DFT results

| crystal | space group | system | theory | remark | result | observed |
|---|---|---|---|---|---|---|
| SrTiN2O8 | C2/c | -3.6% biaxial strain in the (100) plane, other dimensions held | r2SCAN | doubtful | mean electron effective mass 3.20 m_e | - |
| Co3N | P6322 | -1.5% biaxial strain parallel to (11-20), zero out-of-plane strain | HSE06 | - | net magnetic moment 0.99 μB/atom | - |
| InAl4N4As | I-4 | - | r2SCAN | - | volume 13.3 Å³/atom | - |
| Ba2CoZnO2S2 | P3m1 | ε_biax = +3.6% in the (0001) plane | PBEsol+DMFT | - | largest lasting moment of a d shell in the paramagnet 2.837 μB; largest instantaneous moment of a d shell 2.870 μB | - |
| C6H9N3Se2 | P21 | - | r2SCAN+D3(BJ) | - | volume 12.9 Å³/atom | - |
| Nb3Cr5C4 | P4mm | nonmagnetic calculation | r2SCAN | - | density of states within about 0.4 eV of the Fermi level 0.681 states/eV per atom | - |
| BaZnPb2 | I4/mmm | +1.5% uniaxial deformation along [110] | MACE-MPA-0 (machine-learned potential) | - | volume 31.4 Å³/atom | - |
| NiRhTe | F-43m | - | r2SCAN | - | lowest optical phonon at the zone centre (negative if imaginary) 146.2 cm⁻¹ | - |
| C5H3BrN2Te2 | P1 | pressure: 4 GPa | HSE06+D3 | doubtful | mean electron effective mass 0.34 m_e | - |
| YCu2AlGe | I4mm | pressure: 5 GPa | PBEsol | - | density of states within about 0.2 eV of the Fermi level 0.313 states/eV per atom | - |
| AuAlBrI3 | P1 | - | r2SCAN+D3(BJ) | doubtful: this method may have relaxed the cell to another structure than the given one | mean electron effective mass 0.37 m_e | - |
| TaNi7 | P-6m2 | - | r2SCAN | - | bulk modulus 233 GPa | - |
| Cd4Pd2GaAl | P-6m2 | ε_biax = +2.4% in the (0001) plane | LDA | - | density of states within about 0.2 eV of the Fermi level 0.251 states/eV per atom | - |
| YPb3 | Pm-3m | - | rev-vdW-DF2 | - | volume 30.1 Å³/atom | volume 28.05 Å³/atom (diffraction) |
| Ni5Si | Pmmn | spins ferromagnetic | HSE06 | doubtful: it includes the strain energy of another functional's geometry | formation energy -0.28 eV/atom | - |
| In2Al4As3Bi3 | P3m1 | fixed In2Al4As3Sb3 cell | PBEsol | - | shear modulus (Hill average) 24.81 GPa; Young's modulus (Hill average) 65.68 GPa; elastic constant C11 101.1 GPa; elastic constant C12 43.72 GPa; elastic constant C13 39.50 GPa; elastic constant C33 110.7 GPa | - |
| Cs2KRhCl6 | Fm-3m | - | r2SCAN | - | onset of strong absorption (10 per μm) 3.633 eV; reflectance at 589 nm 10.17 %; refractive index at 589 nm 1.936; extinction coefficient at 589 nm 0.001; refractive index at 193 nm 1.627; extinction coefficient at 193 nm 0.045 | - |
| MgCdY6Al4 | P4/mmm | - | MACE-MPA-0 (machine-learned potential) | - | bulk modulus 55 GPa | - |
| NaNbI5Cl | P1 | - | PBEsol | - | volume 35.8 Å³/atom | - |
| orthorhombic Ta3N5 | - | - | LDA | - | hole mass (harmonic mean over directions) 0.522 m_e | - |
| Fe2Co5Zn | I4/mmm | - | PBEsol | - | net magnetic moment 1.65 μB/atom | - |
| CaScSb2 | I4/mmm | +2.4% biaxial strain in the (001) plane | r2SCAN | - | lattice constant a 4.625 Å; lattice constant c 22.13 Å; density 4.611 g/cm³; mean distance to the nearest neighbour 3.088 Å; shortest distance from Sc to its first shell of neighbours 2.901 Å; longest distance from Sc to its first shell of neighbours 3.270 Å | - |
| Kr | Fm-3m | at 4 GPa | MS0 | - | theoretical band gap 8.76 eV | Kr (solid, Fm-3m) at ambient pressure: band gap 11.7 eV |
| Sc4Bi3Se | Pm-3m | Immm order with 50% unlike pairs | r2SCAN | - | formation energy -1.05 eV/atom | - |